DFT results

rhombohedral LaAlO3 (space group R-3c), at 6 GPa by PET-OMAD-S (machine-learned potential) → atomic volume 10.6 Å³ per atom; vs expt.: LaAlO3 (R-3c) at ambient pressure: volume = 11.05 Å³/atom (diffraction)
TiNb2N3 (space group P-6m2) by PBE → electronic density of states near the Fermi level (within about 0.2 eV) 0.417 states/eV per atom
cubic WSi (space group Pm-3m, #221) by PBEsol → atomic volume 13.9 Å³ per atom
KSnP (space group P63mc) by PBEsol → min. optical phonon freq. at Γ (imag. as negative) 40.98 cm⁻¹
ferroelectric LiNbO3 (space group R3c), at 16 GPa by PET-OMAD-S (machine-learned potential) (remark: without LO-TO splitting) → maximum zone-center phonon frequency (no LO-TO splitting) 914 cm⁻¹; vs expt.: LiNbO3 (R-3) at ambient pressure: highest zone-centre phonon = 738 cm⁻¹ (powder, Raman scattering)
NaCl-type barium selenide, +2% biaxial strain in the (001) plane by SevenNet-0+D3(BJ) (machine-learned potential) → atomic volume 36.8 Å³ per atom; vs expt.: unstrained BaSe (Fm-3m): volume = 35.94 Å³/atom (diffraction)
orthorhombic iron diarsenide (space group Pnnm, #58), +1.5% uniaxial strain along [100] by PBEsol (remark: without LO-TO splitting) → maximum zone-center phonon frequency (no LO-TO splitting) 334 cm⁻¹
zinc-blende BP (space group F-43m) by PBEsol → E_form -0.44 eV atom⁻¹; vs expt.: formation enthalpy = -115.5 kJ/mol, or -0.5985 eV/atom (cubic, 298 K)
CsCl-type SiRu (space group Pm-3m, #221) by PBEsol → atomic volume 12.3 Å³ per atom
rutile-type osmium dioxide by MACE-MPA-0 (machine-learned potential) → min. optical phonon freq. at Γ (imag. as negative) 102.8 cm⁻¹
gamma-vanadium dihydride, -1% biaxial strain in the (001) plane by PBEsol → density ρ 4.929 g/cc, nearest-neighbor distance averaged over all atoms 1.796 Å, shortest H nearest-neighbour distance 1.796 Å, longest center-to-vertex distance in the H coordination polyhedron 1.796 Å, relative change in the (001) interplanar spacing 0.831 %; vs expt.: unstrained VH2 (Fm-3m): density = 4.51 g/cm³
O1-lithium titanium disulfide, +0.8% biaxial strain in the (11-20) plane by PET-MAD-S 1.6 (machine-learned potential) → atomic volume 16.0 Å³ per atom; vs expt.: unstrained LiTiS2 (P-3m1): volume = 16.03 Å³/atom (diffraction)
L10 NiCu by PBEsol → atomic volume 10.8 Å³ per atom
trigonal IrCuAl (space group P3m1, #156) by PBEsol → min. optical phonon freq. at Γ (imag. as negative) 95.71 cm⁻¹, phonon-limited basal-plane resistivity at 300 K 17.02 uOhm cm, phonon-induced electrical resistivity in the c direction at 300 K 19.07 uOhm cm, total EPC strength λ 0.487, electron mean free path λ (300 K) 6.459 nm
rock-salt NaF (space group Fm-3m) by PBEsol → νH 0.235, vL (polycrystal) 5.731 km/s, S-wave velocity of the polycrystalline material 3.374 km/s, elastic-constant Debye temperature TD 481.1 K; vs expt.: Poisson's ratio = 0.24 (single crystal, 300 K, isotropic average of handbook single-crystal elastic constants), longitudinal speed of sound = 5.66 km/s (rock salt, polycrystal), transverse speed of sound = 3.33 km/s (cubic, single crystal, 298 K), Debye temperature = 492 K (NaCl structure, 298 K, from elastic constants)
rhombohedral NaTlO2 (space group R-3m, #166), -2% biaxial strain in the (0001) plane by PET-MAD-S 1.6 (machine-learned potential) → orientation-averaged phonon thermal conductivity at 300 K 6.788 W/(m·K), κph(300 K) perpendicular to the c axis 7.852 W/(m·K), c-axis lattice thermal conductivity at 300 K 4.659 W/(m·K), isotopically pure lattice thermal conductivity κ_pure at 300 K, averaged over x, y and z 6.798 W/(m·K)